Crystal	Symmetry	Method	Remark	E_form [eV per atom]	expt.
B2 YAu	Pm-3m	PBE0	-	-0.9	-
uranium trisilicide	Pm-3m	r²SCAN+rVV10, corrected for spin-orbit coupling	-	-0.3	formation enthalpy -31.6 kcal/mol (298 K)
chromium(III) bromide	R-3	revPBE	it relaxed far from the starting structure	-0.8	formation enthalpy -432.6 kJ/mol (298.15 K)
GdRh	Pm-3m	PET-OMat (a learned potential that was trained on PBE), at its own relaxed structure and not DFT's	-	-0.8	formation enthalpy -140 kJ/mol (give or take 0.022, by direct synthesis calorimetry)
CsBa2SnS4Cl	P21/c	rev-vdW-DF2	-	-1.7	-
Tl2TeBr6	P4/mnc	SCAN	-	-0.7	-
NbCo3	P63mc	AM05	-	-0.1	NbCo3 (phase not stated): formation enthalpy -14.1 kcal/mol (298 K)
Na3WO4Cl	P4/nmm	r2SCAN meta-GGA	-	-2.3	-
CsDyZnTe3	Cmcm	DFT-LDA	-	-1.1	-
CsCuS6	P-1	revPBE+D3	-	-0.3	-
skutterudite rhodium triantimonide	-	HSEsol	-	-0.6	formation enthalpy -0.35 eV per atom (give or take 0.022, by direct synthesis calorimetry)
CsCu2I3	Cmcm	r²SCAN+D3	-	-0.7	-
rock-salt lithium bromide	-	r²SCAN+D3	-	-1.8	formation enthalpy -350 kJ/mol (cubic)
perovskite RbMnF3	Pm-3m	r2SCAN meta-GGA	-	-3.0	-
green phase BaYb2CuO5	-	revPBE	-	-2.2	-
calcium ferrite-type strontium indium oxide	-	PBE+D3	-	-2.0	-